First-principles data

Q: What does DFT (r2SCAN) give for cubic perovskite RbCaF3?
A: The atomic volume is 17.6 Å3/atom.
In experiments on it, the volume is 17.56 Å³/atom (diffraction).